First-principles data

According to MS-B86bl, gamma′-Fe4N (Pm-3m) has a magnetic moment of 2.11 μB/atom. In the lab, Fe4N (Pm-3m) shows a saturation moment per atom of 1.74 μB (γ' perovskite-type, powder, 80 K, saturation magnetization).

At the DFT-LDA level, Pt4Pd6LiNi (I4/mmm) shows a calculated band gap of 0.00 eV.

At the r²SCAN level, hexagonal ZnSe shows a lattice constant a of 3.999 Å, a lattice constant c of 6.569 Å, a density of 5.269 g/cm³, a mean distance to the nearest neighbour of 2.453 Å and a mean distance from Se to its 4 nearest neighbours of 2.454 Å. Experiment gives it a = 4.003, c = 6.54 Å (single crystal) and a density of 5.26 g/cm³ (wurtzite, 300 K).

According to DFT-LDA, Ga4Te3Se3 (P1) has an electron effective mass of 0.17 m_e.

According to DFT-LDA, SnBrI (C2/m) (lattice parameters set to PbBrI values) has a calculated smallest direct gap of 1.798 eV.

At the MACE-MPA-0 (machine-learned potential) level, ordered Pd2In0.5Ga0.5Al2 (C2/m) (remark: without LO-TO splitting) shows a highest zone-center phonon of 305 cm-1.

At the DFT-LDA level, Mg4STe3 (Amm2) shows a lowest optical phonon at the zone centre (negative if imaginary) of 37.10 cm⁻¹, a mean electronic relative permittivity of 5.433 and a long-wavelength refractive index (mean over directions) of 2.331.

According to r²SCAN, CsKNaP (P-3m1) has an electron effective mass of 0.19 m_e.

According to LAK, Hf2ZrTaSe2Te6 (P1) has a density of states within about 0.4 eV of the Fermi level of 0.367 states/eV per atom.

At the GGA-PBEsol level, HfTiSi (Ima2) shows a formation energy of -0.74 eV/atom.

According to r²SCAN-L, VFeIrPt (Pmmm) (remark: doubtful) has a magnetic moment of 0.43 μB/atom.

At the GGA-PBEsol level, KLiTlTaSe4 (I222) shows a formation energy of -0.85 eV/atom.

According to r²SCAN, Ca2Sn3 (Immm) has a volume of 29.6 Å³/atom.

At the MACE-MPA-0 (machine-learned potential) level, Sr2N2Cl (C2/c) shows a volume of 20.8 Å³/atom.

At the AM05 level, In4Sn3Pb (C222) shows a volume of 27.1 Å³/atom.

At the HSE06+D3 level, I2Br (C2) (+1% uniaxial strain along [010]) (remark: doubtful: it relaxed to a cell whose proportions differ from the given one's by over 8%) shows a calculated band gap of 2.25 eV.

At the optB88-vdW level, Pd2Ni4ZnCd5 (I4/mmm) shows a density of states within about 0.4 eV of the Fermi level of 0.454 states/eV per atom.

According to GGA-PBEsol, ordered PbSe0.5Te0.5 (Pmm2) (remark: doubtful: the gap is so narrow that the bands may be crossed or inverted) has a calculated band gap of 0.13 eV. Experiment gives PbSe0.5Te0.5 (alloy, Fm-3m) a band gap of 0.3 eV (300 K, optical gap).

At the DFT-LDA level, ordered YTe0.75Se1.25 (Fmm2) shows a volume of 23.9 Å³/atom.

According to DFT-LDA, NbNi5 (F-43m) (at 6 gigapascals) has a calculated band gap of 0.00 eV.

At the r²SCAN+rVV10 level, MoPt2 (Immm) (uniaxial strain ∥ [100]: -1%) shows a density of states within about 0.2 eV of the Fermi level of 0.595 states/eV per atom and a mean Fermi velocity of 5.446 10⁵ m/s.

At the MACE-MPA-0 (machine-learned potential) level, Ba2TiOS3 (Immm) shows a formation energy of -2.12 eV/atom.

According to GGA-PBEsol, 4H-Ag (P63/mmc) (+1% biaxial strain in the (0001) plane) has a density of states within about 0.2 eV of the Fermi level of 0.274 states/eV per atom, a mean Fermi velocity of 13.48 10⁵ m/s and a mean in-plane stress, positive in tension of 1.887 GPa.

According to HISS, ZrPtS4 (Cm) (remark: doubtful) has a calculated smallest direct gap of 0.877 eV.

According to PET-MAD-S 1.6 (machine-learned potential), AgTlSiSe4 (I-4) has a shear modulus (Hill average) of 16.30 GPa, a Young's modulus (Hill average) of 41.77 GPa, an elastic constant C11 of 44.51 GPa, an elastic constant C12 of 25.55 GPa, an elastic constant C13 of 25.12 GPa and an elastic constant C33 of 45.46 GPa.

According to HSE, LiZrNO (Pmmn) (on the lattice of LiTiNO) (remark: doubtful: a control may not isolate what it is meant to, or may not be quite as described) has a calculated smallest direct gap of 1.857 eV.

At the PBE0 level, NaTlFe2O4 (C2) shows a magnetic moment of 0.00 μB/atom.

According to HISS+SOC, TiPtS2Se2 (C2/m) (lattice parameters set to SnPtS2Se2 values) has a calculated smallest direct gap of 1.333 eV.

According to HSE, NaLiCdO2 (C2/m) (ε_biax = +2.25% in the (001) plane, all other strains zero) (remark: without LO-TO splitting) has a highest zone-center phonon of 544 cm-1.

At the GGA-PBEsol level, CaPb2SnTe4 (P4/mmm) (biaxially strained by -2.4% in the (001) plane) (remark: without LO-TO splitting) shows a highest zone-center phonon of 180 cm-1.

According to EAM (force field), PtPdCu2 (Fm-3m) has a lowest optical phonon at the zone centre (negative if imaginary) of 136.9 cm⁻¹.

At the PET-MAD-S 1.6 (machine-learned potential) level, AgHg2InS4 (I-42m) (+3% uniaxial strain along [001]) shows a volume of 25.4 Å³/atom.